Calculated properties

[DFT (r2SCAN)] ScYRb₂S₄ in P-3m1 (remark: without LO-TO splitting): highest zone-center phonon = 341 cm-1
[hybrid DFT (HSE06)] In6Al2O in Fm-3m, on the lattice of Sc6Al2O (remark: without LO-TO splitting): highest zone-center phonon = 280 cm-1
[hybrid DFT (HSE06)] PbBe₃S₃Se in P3m1 (remark: without LO-TO splitting): highest zone-center phonon = 544 cm-1
[rVV10] BiSbOS₂ in P4/nmm, ε_biax = -1.5% in the (001) plane (remark: without LO-TO splitting): highest zone-center phonon = 469 cm-1
[MACE-MPA-0 (machine-learned potential)] Pt₃HfB in Pm-3m, in the HfRh₃B lattice (remark: without LO-TO splitting): highest zone-center phonon = 649 cm-1
[DFT (PBEsol)] AgSr₂LiO₄ in P4/mmm (remark: without LO-TO splitting): highest zone-center phonon = 583 cm-1
[DFT (r2SCAN)] Y2Pd4AlGa3 in Amm2 (remark: without LO-TO splitting): highest zone-center phonon = 331 cm-1
[BLYP] CuRuP in F-43m, in the RuPdP lattice (remark: without LO-TO splitting): highest zone-center phonon = 276 cm-1
[DFT (PBEsol)] CrNi2Ag in P4/mmm, at 10 GPa (remark: without LO-TO splitting): highest zone-center phonon = 330 cm-1
[PET-OMat-S+D3(BJ) (machine-learned potential)] ordered In₀.₂₅Ga₀.₇₅Te₀.₅Se₀.₅ in R3m, under biaxial strain of +1% in the (0001) plane, other dimensions fixed (remark: without LO-TO splitting): highest zone-center phonon = 276 cm-1
[DFT (r2SCAN)] ZnSnTeO6 in P312, on the lattice of CdSnTeO6 (remark: without LO-TO splitting): highest zone-center phonon = 632 cm-1
[DFT (r2SCAN)] GdScO2 in R-3m, at 12 GPa (remark: without LO-TO splitting): highest zone-center phonon = 692 cm-1
[DFT (PBEsol)] Sc5FeS6 in P-31m (remark: not the ground state; without LO-TO splitting): highest zone-center phonon = 338 cm-1
[DFT (PBEsol)] MgYCu2 in Fm-3m (remark: without LO-TO splitting): highest zone-center phonon = 239 cm-1
[DFT (r2SCAN)] CsCl-type CoSi in Pm-3m, -0.5% uniaxial strain along [001] (remark: without LO-TO splitting): highest zone-center phonon = 293 cm-1 [measured: unstrained CoSi (P213): highest zone-centre phonon = 420 cm⁻¹ (single crystal, infrared reflectivity)]
[PET-OMat-S (machine-learned potential)] Sn₃ZrS₇Se in R3m (remark: without LO-TO splitting): highest zone-center phonon = 305 cm-1